Calculated properties

Ca2BrF2 (space group P4/nmm)
functional: HSE06+D3
volume: 19.9 Å³ per atom

hexagonal KLi<sub>2</sub>F<sub>3</sub> (space group P-62m)
functional: r2SCAN+rVV10
volume: 15.4 Å³ per atom

CsBiOSe (space group P4/nmm)
functional: DFT-HSE06
volume: 32.1 Å³ per atom

Ca2ZnGe3 (space group P63/mmc)
functional: DFT-r2SCAN
volume: 22.2 Å³ per atom

orthorhombic Y<sub>3</sub>Os<sub>8</sub>B<sub>6</sub> (space group Fmmm)
functional: r2SCAN+rVV10
volume: 13.5 Å³ per atom

Zr2Ga (space group P63/mmc)
functional: DFT-r2SCAN
volume: 19.9 Å³ per atom
experiment: Zr2Ga (I4/mcm): volume = 20.39 Å³/atom (diffraction)

triclinic Lu<sub>2</sub>Zr<sub>3</sub>O<sub>9</sub> (space group P1)
functional: DFT-r2SCAN
volume: 12.2 Å³ per atom

tetragonal Ir<sub>3</sub>Pd<sub>3</sub>Pt<sub>4</sub>H<sub>2</sub> (space group P-4m2)
functional: DFT-r2SCAN
volume: 12.9 Å³ per atom

monoclinic strontium sulphate (SrSO<sub>4</sub>) (space group P2<sub>1</sub>/c)
functional: r2SCAN+rVV10
volume: 13.0 Å³ per atom
experiment: SrSO4 (Pnma): volume = 12.78 Å³/atom (diffraction)

BaBe2(PO4)2 (space group C2/c)
functional: DFT-r2SCAN
volume: 12.2 Å³ per atom

Ba2PtCu (space group P63/mmc)
functional: DFT-PBEsol
volume: 34.9 Å³ per atom

rocksalt stannous selenide
functional: HSE06+D3
volume: 25.7 Å³ per atom
experiment: volume = 27.27 Å³/atom (diffraction)

monoclinic RbNbMoO<sub>6</sub> (space group P2)
functional: DFT-r2SCAN
volume: 14.0 Å³ per atom

Ca2Si (space group Fm-3m)
functional: DFT-r2SCAN
volume: 30.6 Å³ per atom

Ca2PdC3 (space group P-3m1)
functional: DFT-r2SCAN
volume: 18.9 Å³ per atom

NaCdSb (space group Pnma)
functional: r2SCAN+rVV10
volume: 26.4 Å³ per atom

cubic KCu<sub>3</sub>Se<sub>3</sub> (space group Pm-3n)
functional: r2SCAN+rVV10
volume: 21.8 Å³ per atom

orthorhombic NaLi<sub>2</sub>NiGe<sub>3</sub> (space group Cmcm)
functional: r2SCAN+rVV10
volume: 18.7 Å³ per atom

YbCa₃N (space group R3m, No. 160)
functional: DFT-r2SCAN
volume: 29.6 Å³ per atom

orthorhombic ScRuSb (space group Pnma)
functional: r2SCAN+rVV10
volume: 18.9 Å³ per atom

orthorhombic Be<sub>2</sub>SnF<sub>6</sub> (space group Cmmm)
functional: r2SCAN+rVV10
volume: 11.7 Å³ per atom

rhombohedral Li<sub>2</sub>Zn<sub>2</sub>Se<sub>3</sub> (space group R-3m)
functional: HSE06+D3
volume: 19.6 Å³ per atom

orthorhombic lanthanum aluminium oxide (LaAlO<sub>3</sub>) (space group Imma)
functional: DFT-r2SCAN
volume: 10.9 Å³ per atom
experiment: LaAlO3 (Pm-3m): volume = 11.08 Å³/atom (diffraction)

CsPSe3 (space group Pbcm)
functional: r2SCAN+rVV10
volume: 32.6 Å³ per atom